Computed values

| crystal | symmetry | case | functional | remark | result | measured |
|---|---|---|---|---|---|---|
| LaTl2 | P6_3/mmc, No. 194 | - | PBEsol | - | calculated density 10.63 g/cm^3; average nearest-neighbor distance ⟨d_NN⟩ 3.148 Å; cell length a 5.179 Å; c lattice constant 7.364 Å; mean La-site bond distance (CN = 14) 3.539 Å | - |
| L12 Cu3Pd | Pm-3m, No. 221 | - | SevenNet-l3i5 (machine-learned potential) | - | longitudinal wave speed c_L in a polycrystal 4.786 km/s; transverse wave speed c_T in a polycrystalline solid 2.314 km/s; θ_D from elastic constants 330.7 K | Cu3Pd (disordered fcc (A1), Fm-3m): Debye temperature = 323 K (calorimetric) |
| ordered Hf0.5Ti0.5Cl4 | P2, No. 3 | +1.5% uniaxial strain along [001] | optB88-vdW | - | E(ε) − E(0) 0.334 meV per atom; applied uniaxial stress (σ > 0 for tension) 0.261 GPa | - |
| ordered In0.625Sc0.375N | Cmm2, No. 35 | +0.75% biaxial strain in the (010) plane | PBEsol | - | longest center-to-vertex distance in the N coordination polyhedron 2.181 Å; out-of-plane strain normal to (010) -0.645 % | - |
| MgCdZnSe3 | P3m1, No. 156 | - | HSE06@PBE | - | calculated energy gap 1.96 eV | - |
| trigonal Te | P3221 | - | revPBE+D3(BJ) | without LO-TO splitting | maximum zone-center phonon frequency (no LO-TO splitting) 128 cm-1 | highest zone-centre phonon = 141.2 cm⁻¹ (powder, Raman) |
| Hf3Al3C5 | P63/mmc | - | r2SCAN+SOC | - | V/N 11.9 Å³/atom | - |
| SbSeS | C2/m, No. 12 | - | vdW-DF-C09 | - | formation enthalpy -0.33 eV atom⁻¹ | - |